{"formula": "MgZnO2", "sg": "P4/mmm", "xc": "GGA-PBEsol", "hole effective mass mh* harmonically averaged over directions [m_0]": 0.741, "VRH shear modulus G [GPa]": 96.02, "Hill-averaged Young's modulus [GPa]": 243.2, "elastic modulus C11 [GPa]": 311.6, "elastic modulus C12 [GPa]": 85.57}
{"formula": "rhombohedral Pb3CdTe4", "sg": "No. 166", "xc": "GGA-PBE", "hole effective mass mh* harmonically averaged over directions [m_0]": 0.239}
{"formula": "cubic perovskite sodium zinc fluoride", "xc": "GGA-PBEsol", "remark": "doubtful", "hole effective mass mh* harmonically averaged over directions [m_0]": 1.083}
{"formula": "cubic strontium chloride", "xc": "r²SCAN", "hole effective mass mh* harmonically averaged over directions [m_0]": 1.101}
{"formula": "rhombohedral LiYS2", "sg": "No. 166", "xc": "r2SCAN+rVV10", "hole effective mass mh* harmonically averaged over directions [m_0]": 0.899}
{"formula": "Li2SiN2", "sg": "I4/mmm", "xc": "optB86b-vdW", "hole effective mass mh* harmonically averaged over directions [m_0]": 1.320}
{"formula": "tetragonal ZnGa2Se4 (zinc gallium selenide)", "sg": "No. 82", "case": "on the lattice of ZnGa2S4", "xc": "GGA-PBE", "hole effective mass mh* harmonically averaged over directions [m_0]": 0.251}
{"formula": "tetragonal GeSiO4", "sg": "No. 82", "xc": "r²SCAN", "remark": "doubtful", "hole effective mass mh* harmonically averaged over directions [m_0]": 5.635}
{"formula": "rhombohedral KNbO3", "sg": "R3m", "xc": "r2SCAN+rVV10", "remark": "doubtful", "hole effective mass mh* harmonically averaged over directions [m_0]": 1.670}
{"formula": "ZnSe (zinc selenide)", "case": "+0.75% biaxial strain in the (001) plane", "experiment": "unstrained ZnSe (zincblende, F-43m): hole mass = 0.6 m_e", "xc": "GGA-PBE", "hole effective mass mh* harmonically averaged over directions [m_0]": 0.216, "strain energy Es [meV atom⁻¹]": 0.466, "mean in-plane normal stress in the tension-positive convention [GPa]": 0.547}
{"formula": "trigonal BAl2PAs2", "sg": "No. 156", "xc": "PBEsol+D3(BJ)", "hole effective mass mh* harmonically averaged over directions [m_0]": 0.244}
{"formula": "GaP (gallium phosphide)", "case": "at 1 GPa", "experiment": "GaP (F-43m) at ambient pressure: hole mass = 0.5 m_e (298 K), shear modulus = 56 GPa (polycrystal, 298 K), Young's modulus = 140 GPa; GaP (cubic ZnS structure, F-43m) at ambient pressure: C11 = 141.2 GPa; GaP (zincblende, F-43m): C12 = 62.53 GPa (single crystal, 300 K, n-type, 1-8e16 cm-3)", "xc": "GGA-PBEsol", "hole effective mass mh* harmonically averaged over directions [m_0]": 0.210, "VRH shear modulus G [GPa]": 53.14, "Hill-averaged Young's modulus [GPa]": 133.0, "elastic modulus C11 [GPa]": 138.6, "elastic modulus C12 [GPa]": 64.28}
{"formula": "zinc-blende CdS", "sg": "F-43m", "case": "-3.6% biaxial strain in the (001) plane, other dimensions held", "experiment": "unstrained CdS (phase not stated): hole mass = 0.8 m_e (weighted average)", "xc": "GGA-PBEsol", "hole effective mass mh* harmonically averaged over directions [m_0]": 0.272, "strain energy Es [meV atom⁻¹]": 28.22, "mean in-plane normal stress in the tension-positive convention [GPa]": -5.409}
{"formula": "antifluorite lithium oxide", "xc": "r²SCAN", "remark": "doubtful", "hole effective mass mh* harmonically averaged over directions [m_0]": 1.398}
{"formula": "cubic CsK2P", "sg": "No. 225", "xc": "MS2", "remark": "doubtful", "hole effective mass mh* harmonically averaged over directions [m_0]": 0.975}
{"formula": "zinc-blende boron phosphide", "sg": "No. 216", "xc": "MS2", "hole effective mass mh* harmonically averaged over directions [m_0]": 0.309}
{"formula": "defect chalcopyrite HgAl2S4", "xc": "GGA-PBEsol", "remark": "doubtful", "hole effective mass mh* harmonically averaged over directions [m_0]": 0.510}
{"formula": "rock-salt MgS", "sg": "Fm-3m", "xc": "LDA (VWN)", "hole effective mass mh* harmonically averaged over directions [m_0]": 0.478}
{"formula": "K2Te", "sg": "Fm-3m", "xc": "PBE+D3(BJ)", "remark": "doubtful", "hole effective mass mh* harmonically averaged over directions [m_0]": 7.666}
{"formula": "elpasolite Cs2NaYBr6", "sg": "No. 225", "xc": "TASK", "remark": "doubtful", "hole effective mass mh* harmonically averaged over directions [m_0]": 1.605}
{"formula": "K2PdBr4", "sg": "P4/mmm", "case": "+1% uniaxial strain along [001]", "xc": "r²SCAN", "remark": "doubtful", "hole effective mass mh* harmonically averaged over directions [m_0]": 3.633}
{"formula": "tetragonal PbTiO3", "sg": "P4mm", "case": "at 10 GPa", "xc": "WC", "hole effective mass mh* harmonically averaged over directions [m_0]": 0.413}
{"formula": "villiaumite (sodium fluoride)", "case": "-3% uniaxial strain along [110], other dimensions held", "xc": "GGA-PBEsol", "hole effective mass mh* harmonically averaged over directions [m_0]": 2.255, "strain energy Es [meV atom⁻¹]": 3.701, "longitudinal stress in uniaxial tension (+) or compression (−) [GPa]": -3.015}
{"formula": "tetragonal CsNaS", "sg": "No. 129", "xc": "GGA-PBEsol", "hole effective mass mh* harmonically averaged over directions [m_0]": 1.235}
{"formula": "LiPN2", "sg": "I-42d", "case": "-1% uniaxial strain along [100]", "xc": "AM05", "remark": "doubtful", "hole effective mass mh* harmonically averaged over directions [m_0]": 1.264}
{"formula": "tetragonal GaAl3Sb2As2", "sg": "No. 115", "xc": "GGA-PBEsol", "hole effective mass mh* harmonically averaged over directions [m_0]": 0.152, "VRH shear modulus G [GPa]": 33.89, "Hill-averaged Young's modulus [GPa]": 85.92, "elastic modulus C11 [GPa]": 114.5, "elastic modulus C12 [GPa]": 26.10}
{"formula": "ZnO (zinc oxide)", "experiment": "hole mass = 0.59 m_e (overall value)", "xc": "r²SCAN", "hole effective mass mh* harmonically averaged over directions [m_0]": 0.568}
{"formula": "trigonal BeCdZnTe3", "sg": "No. 156", "xc": "TASK", "hole effective mass mh* harmonically averaged over directions [m_0]": 0.338}
{"formula": "Ruddlesden-Popper Ba2SnO4", "sg": "I4/mmm", "case": "at 4.5 GPa", "xc": "WC", "hole effective mass mh* harmonically averaged over directions [m_0]": 1.515}
{"formula": "CdTe (cadmium telluride)", "case": "-1.5% biaxial strain in the (110) plane, other dimensions held", "experiment": "unstrained CdTe (F-43m): hole mass = 0.72 mₑ (of the heavy hole)", "xc": "PBEsol+D3", "hole effective mass mh* harmonically averaged over directions [m_0]": 0.137}
{"formula": "GaAl2N3", "sg": "I4/mmm", "case": "-1.5% biaxial strain in the (100) plane", "xc": "GGA-PBEsol", "hole effective mass mh* harmonically averaged over directions [m_0]": 0.715, "VRH shear modulus G [GPa]": 212.1, "Hill-averaged Young's modulus [GPa]": 508.3, "strain energy Es [meV atom⁻¹]": 8.303, "mean in-plane normal stress in the tension-positive convention [GPa]": -9.963}
{"formula": "cubic Mg2SiO4 (magnesium orthosilicate)", "sg": "No. 227", "case": "+2.4% uniaxial strain along [001], other dimensions held", "xc": "GGA-PBEsol", "remark": "doubtful", "hole effective mass mh* harmonically averaged over directions [m_0]": 4.817}